DFT results

C2ScV (space group R-3m, No. 166) (+0.75% biaxial strain in the (0001) plane) was studied in PET-MAD-S 1.6 (machine-learned potential), where its energy relative to the unstrained cell equals 1.792 meV/atom and its mean in-plane stress, positive in tension equals 3.618 GPa.

Within MACE-MPA-0 (machine-learned potential), Al5As6B (space group P3m1, No. 156) is found to have a shear modulus (Hill average) of 32.12 GPa, a Young's modulus (Hill average) of 84.88 GPa, an elastic constant C11 of 122.5 GPa, an elastic constant C12 of 62.88 GPa, an elastic constant C13 of 45.73 GPa and an elastic constant C33 of 159.6 GPa.

Within r2SCAN+rVV10, C4GeSi3Sn2 (space group Cm, No. 8) (+3% biaxial strain in the (001) plane) (remark: doubtful: the k-mesh, or the interpolation on it, may be too coarse) is found to have a density of states within about 0.2 eV of the Fermi level of 0.079 states/eV per atom.

CsCl-type AuLi (+2% biaxial strain in the (111) plane) was studied in AM05, where its density of states within about 0.2 eV of the Fermi level equals 0.236 states/eV per atom, its mean Fermi velocity equals 11.34 10⁵ m/s, its energy relative to the unstrained cell equals 6.030 meV/atom and its mean in-plane stress, positive in tension equals 3.063 GPa.

hcp Nb was studied in PET-OMat-S (machine-learned potential), where its volume equals 19 Å³/atom. Measurements on Nb (Im-3m) find a volume of 18.07 Å³/atom (diffraction).

Within SevenNet-0 (machine-learned potential), CdMnTe2 (space group P3m1, No. 156) (remark: not the ground state) is found to have an elastic constant C44 of 6.90 GPa.

TiIrCo2 (space group P4/mmm) was studied in MACE-MPA-0 (machine-learned potential), where its lowest optical phonon at the zone centre (negative if imaginary) equals 144.9 cm⁻¹.

Within GW (G₀W₀@PBE), β-Zn2V2O7 (space group C2/m) is found to have a theoretical band gap of 3.7 eV.

Within r²SCAN, AuInSn (space group Cm, No. 8) is found to have a volume of 24 Å³/atom.

Within MACE-MPA-0 (machine-learned potential), CuFeNi4S8 (space group F-43m, No. 216) is found to have a volume of 15 Å³/atom.

Within r2SCAN+D3(BJ), NbReS8W2 (space group Pmm2, No. 25) is found to have a longest distance from W to its first shell of neighbours of 2.416 Å.

Within PBEsol, Cu2OSe (space group P3m1, No. 156) is found to have a density of states within about 0.4 eV of the Fermi level of 0.436 states/eV per atom.

Within PBE, Co3Ni2Pd2 (space group R3m, No. 160) (+1.6% biaxial strain in the (0001) plane, other dimensions held) is found to have a net moment of 1.0 μB/atom.

Within LDA, Al4N3P (space group P-43m, No. 215) is found to have a Vickers hardness (empirical estimate) of 13.62 GPa, a longitudinal speed of sound in a polycrystal of 9.527 km/s, a transverse speed of sound in a polycrystal of 5.430 km/s and an elastic Debye temperature of 778.8 K.

chalcopyrite CuInSe2 (space group I-42d, No. 122) (-3% uniaxial strain along [001]) was studied in revPBE+D3, where its energy relative to the unstrained cell equals 2.170 meV/atom and its uniaxial stress, positive in tension equals -0.880 GPa.

C2NbTa (space group P-6m2, No. 187) (on the lattice of TaNbN2) was studied in PET-OMAD-S (machine-learned potential) (remark: without LO-TO splitting), where its top optical phonon equals 769 cm-1.

Within PW91, LiNSr (space group P4_2/mmc, No. 131) is found to have a theoretical band gap of 0.3 eV.

NbS7SeW3 (space group Pm, No. 6) (+2% uniaxial strain along [100]) was studied in PBEsol, where its theoretical band gap equals 0.0 eV.

Within PBEsol, CrSi2-type Ge2Ta (+3% uniaxial strain along [0001]) is found to have a mean transverse strain of -0.547 %.

BaLi4MgSi2 (space group Pmm2, No. 25) was studied in LDA, where its energy of formation equals -0.2 eV/atom.

zinc-blende NbN (space group F-43m) was studied in PBE, where its volume equals 13 Å³/atom. Measurements on NbN (Fm-3m) find a volume of 10.47 Å³/atom (diffraction).

Within PBE, AsCeIr (space group P6_3/mmc, No. 194) (remark: doubtful: it includes the strain energy of another functional's geometry) is found to have an energy of formation of -1.0 eV/atom.

Within LDA, MgO2Zn (space group P3m1, No. 156) (+1.2% uniaxial strain along [0001]) is found to have a volume of 11 Å³/atom.

Within rSCAN, GeSiTa2 (space group Pmmm, No. 47) (at 6 GPa) is found to have a density of states within about 0.2 eV of the Fermi level of 0.396 states/eV per atom and a mean Fermi velocity of 8.341 10⁵ m/s.

In3Ga2AlN6 (space group Cm) (+1.2% shear strain between [001] and [010]) was studied in GFN1-xTB (tight binding), where its energy relative to the unstrained cell equals 0.235 meV/atom and its shear stress equals 0.424 GPa.

InO6Sc3 (space group Pm, No. 6) (at 4 GPa) was studied in GLLB-SC, where its mean electron mass equals 0.58 m_e.

Within PBE, a free-standing 2D crystal of MoSe4Ta (+3% uniaxial strain in its plane, at right angles to a shortest lattice vector, other dimensions held) (remark: without LO-TO splitting) is found to have a top optical phonon of 292 cm-1.

LaRu3Si2 (space group P6/mmm, No. 191) (+1.2% biaxial strain in the (0001) plane) was studied in PBEsol, where its density of states within about 0.2 eV of the Fermi level equals 0.860 states/eV per atom, its energy relative to the unstrained cell equals 2.460 meV/atom and its mean in-plane stress, positive in tension equals 1.486 GPa.

Within PBE, CdO3Sn (space group C2/m, No. 12) (remark: doubtful) is found to have a hole mass (harmonic mean over directions) of 2.618 m_e.

A free-standing 2D crystal of S2Se2SnZr was studied in LDA (remark: doubtful), where its work function equals 6.3 eV.

AlPt (space group R-3m, No. 166) was studied in PBEsol, where its density of states within about 0.2 eV of the Fermi level equals 0.264 states/eV per atom and its mean Fermi velocity equals 9.763 10⁵ m/s.

Within HSE06@PBE, a free-standing 2D crystal of Ga2SSe (remark: doubtful) is found to have an electron affinity of 3.3 eV.